Computed values

## TaV2B2 in Pmc21, no. 26
r2SCAN results
calculated band gap: 0.0 eV

## beryllium orthosilicate in I-4, no. 82
HSE06 results
calculated band gap: 8.1 eV
experiment: Be2SiO4 (R-3): band gap = 8.5 eV (single crystal, 300 K, estimate from VUV reflection and luminescence excitation spectra)

## CuTaS3 in Pnma, no. 62
HSE06 results
calculated band gap: 1.1 eV
experiment: optical gap = 1.0 eV (roughly, at an unstated temperature, by diffuse reflectance, on a powder)

## tantalum oxide trifluoride in I4/m, no. 87
HSE06 results
calculated band gap: 5.8 eV